DFT results

When γ-GaSe (uniaxial strain ε = +2% along [11̄00]) is calculated with DD-r2SCANH, the calculated band gap is 1.98 eV. As measured, unstrained GaSe (R3m) has a band gap of 2.01 eV (295 K, photoluminescence peak).

We ran GGA-PBEsol on Al2 As1 Ga1 In2 Sb4 in Imm2 and found that its cell volume per atom is 29.8 Å³/atom.

We ran GGA-PBEsol on ordered Mg₀.₇₅Zn₀.₂₅O in C2/m ((100) plane strained biaxially by +0.75%) (remark: without LO-TO splitting) and found that its highest-frequency Γ mode without LO–TO splitting is 542 1/cm.

We ran HLE16 on Ba1 Cs1 Sb1 in P4/nmm and found that its calculated smallest direct gap is 2.010 eV.

When Al1 B3 N4 in Pm (uniaxial strain ε = -0.5% along [001]) is calculated with HSE06+BSE, the BSE refractive index at 589 nm is 2.334.

We ran r²SCAN on In2 Mg1 O6 Sn1 in R3 (+1% [11̄00] uniaxial strain, lateral dimensions fixed) and found that its min. optical phonon freq. at Γ (imag. as negative) is 137.7 1/cm, its one-third of the trace of the high-frequency dielectric tensor is 4.043 and its zero-frequency electronic refractive index (directional average) is 2.011.

When Ni2 Si2 Zr1 in I4/mmm (+1.5% [001] uniaxial strain, lateral dimensions fixed) is calculated with PET-OMAD-S (machine-learned potential), the total energy per atom referenced to zero strain is 2.386 meV/atom and the uniaxial normal stress (compression negative) is 4.152 GPa.

We ran HSE on Al3 Ca2 Rh1 in R3̄m (remark: doubtful: it includes the strain energy of another functional's geometry) and found that its ΔE_f is -0.56 eV atom⁻¹.

We ran WC+SOC on Co1 Ta1 in Pm3̄m (in the VCo lattice) and found that its calculated band gap is 0.00 eV.

We ran LDA on Al1 Mg4 in Immm and found that its cell volume per atom is 20.3 Å³/atom.

We ran GGA-PBEsol on Mg3BeSeTe3 in Pmm2 and found that its electron effective mass m* is 0.22 mₑ.

When Ag1 Mg4 Rh1 in P4/mmm is calculated with N12, the cell volume per atom is 17.7 Å³/atom.

We ran HSE on BaSr3O4 in Pm-3m and found that its calculated smallest direct gap is 3.915 eV.

We ran HSE on Ag3 In2 Sc1 Se6 in C2/m and found that its average distance between Sc and its 6 nearest neighbours is 2.726 Å and its average distance between In and its 6 nearest neighbours is 2.752 Å.

When Au3 Mg1 Zr2 in P4/mmm is calculated with SevenNet-l3i5 (machine-learned potential), the cell volume per atom is 19.5 Å³/atom.

We ran GGA-PBEsol on Fe3 Ge2 Sn1 in P6/mmm (uniaxial strain ε = -1.5% along [112̄0]) and found that its cell volume per atom is 14.5 Å³/atom.

We ran r²SCAN on Sn2Cd2SeTe3 in Pm (remark: doubtful) and found that its electron effective mass m* is 0.15 mₑ.

We ran r²SCAN on Ag2 I4 Sr1 in C2/m (remark: without LO-TO splitting) and found that its highest-frequency Γ mode without LO–TO splitting is 132 1/cm.

We ran PET-OMat-S (machine-learned potential) on Ag1 B1 Pt2 in R3m and found that its cell volume per atom is 14.7 Å³/atom.

When Mg1 S3 Y2 in P3̄m1 is calculated with LDA, the ΔE_f is -2.04 eV atom⁻¹.

When Sc2ZnIn in P4/mmm (+4.5% shear strain between [100] and [001]) is calculated with GGA-PBEsol, the min. optical phonon freq. at Γ (imag. as negative) is 107.2 1/cm.

When Au1 Co1 S2 in R3̄m is calculated with RPA@r2SCAN, the ΔE_f is -0.43 eV atom⁻¹.

We ran r2SCAN+rVV10 on Hf1 Pt2 Se4 Te4 Zr1 in C2/m and found that its ΔE_f is -0.71 eV atom⁻¹.

We ran MACE-MPA-0 (machine-learned potential) on Al5 As4 In2 Sb3 in R3m (in the Ga₂Al₅As₄Sb₃ lattice) and found that its min. optical phonon freq. at Γ (imag. as negative) is 22.21 1/cm.